Calculated properties

crystal & space group & case & method & remark & result & measured \\
\hline
B2 TaMo & - & - & DFT-PBEsol & doubtful & mean Fermi velocity 8.113 10⁵ m/s & - \\
wurtzite CdS & P63mc & - & LDA (VWN) & - & calculated smallest direct gap 0.939 eV & band gap 2.42 eV (hexagonal) \\
AgBiS$_2$ & #166 & - & DFT-PBEsol & - & shear modulus (Hill average) 20.90 GPa; Young's modulus (Hill average) 57.45 GPa; elastic constant C11 117.4 GPa; elastic constant C12 64.00 GPa; elastic constant C13 61.36 GPa & - \\
Ni$_3$CdP & #221 & - & DFT (LDA) & - & density of states within about 0.2 eV of the Fermi level 0.445 states/eV per atom & - \\
GaAs & - & - & PBEsol on HSE06 bands + spin-orbit coupling & - & electron mobility at 300 K (mean over directions) 9124 cm²/(V s); electron mobility at 300 K (along the stress) 9124 cm²/(V s); electron mobility at 300 K (across the stress, on average) 9124 cm²/(V s); hole mobility at 300 K (mean over directions) 401.8 cm²/(V s); hole mobility at 300 K (along the stress) 401.8 cm²/(V s); hole mobility at 300 K (across the stress, on average) 401.8 cm²/(V s) & electron mobility 8800 cm²/(V s) (cubic), hole mobility 400 cm²/(V s) (zincblende, 300 K, pure) \\
ordered Ta$_{0.5}$Nb$_{0.5}$B & #187 & - & PET-MAD-S 1.6 (machine-learned potential) & without LO-TO splitting & highest zone-center phonon frequency 586 cm-1 & - \\
rock-salt BaSe & - & -2% uniaxial strain along [111] & LDA+SOC & - & volume 33.9 Å³/atom & unstrained BaSe (Fm-3m): volume 35.94 Å³/atom (diffraction) \\
Ga2AlN3 & I-4m2 & - & HSE06@PBE & - & calculated smallest direct gap 3.748 eV & Ga2AlN3 (alloy, P63mc): band gap 4.09 eV (film, photoluminescence peak) \\
w-BN & - & +2% biaxial strain in the (10-10) plane & non-SCC DFTB (tight binding) & - & energy relative to the unstrained cell 10.68 meV/atom; mean in-plane stress, positive in tension 12.75 GPa & - \\
B2NP & P3m1 & - & rSCAN & - & hole mass (harmonic mean over directions) 0.313 m_e & - \\
zinc-blende CdSe & F-43m & - & PET-OMAD-S (machine-learned potential) & - & formation energy -0.57 eV/atom & CdSe (α, P63mc): formation enthalpy -136.6 kJ/mol, or -0.7079 eV/atom (298.15 K, emf) \\
HfNb$_3$C$_4$ & #221 & - & PET-OMAD-S (machine-learned potential) & - & formation energy -0.74 eV/atom & - \\
GaAlN2 & R-3m & - & AM05 & - & calculated smallest direct gap 2.475 eV & - \\
YGaPb & #216 & - & PET-OMAD-S (machine-learned potential) & without LO-TO splitting & highest zone-center phonon frequency 154 cm-1 & - \\
Ti$_2$NbCN$_2$ & #107 & - & PET-OMat-S (machine-learned potential) & - & bulk modulus 261 GPa & - \\
ordered Ge$_{0.25}$Si$_{0.75}$ & #115 & +4.5% shear strain between [110] and [001] & DFT-PBEsol & - & lowest optical phonon at the zone centre (negative if imaginary) 113.2 cm⁻¹ & - \\
MnP-type PdSi & Pnma & - & DFT (LDA) & - & volume 14.3 Å³/atom & volume 14.65 Å³/atom (diffraction) \\
AgAl$_4$ & #87 & on the lattice of CuAl4 & PBE+D2 & - & density of states within about 0.2 eV of the Fermi level 0.337 states/eV per atom & - \\
VZrTi$_2$N$_2$ & #38 & - & PET-OMAD-S (machine-learned potential) & - & formation energy -1.30 eV/atom & - \\
Pt & - & - & PET-MAD-S 1.6 (machine-learned potential) & - & bulk modulus 215 GPa & bulk modulus 277 GPa (equation of state from compression to 100 GPa) \\
Be5Pt & F-43m & - & PET-OMAD-S (machine-learned potential) & - & longitudinal speed of sound in a polycrystal 6.856 km/s; transverse speed of sound in a polycrystal 4.342 km/s; elastic Debye temperature 690.1 K & - \\
TiMoN$_2$ & #44 & -2.4% biaxial strain in the (001) plane, other dimensions held & DFT (r2SCAN) & - & mean distance to the nearest neighbour 2.111 Å; shortest distance from Ti to its first shell of neighbours 2.097 Å; longest distance from Ti to its first shell of neighbours 2.141 Å & - \\
AlAs & - & -1.2% uniaxial strain along [110] & DFT-PBEsol & - & volume 22.8 Å³/atom & unstrained AlAs (F-43m): volume 22.67 Å³/atom (diffraction) \\
TiSiC$_2$ & #160 & - & MACE-MPA-0 (machine-learned potential) & - & bulk modulus 158 GPa & - \\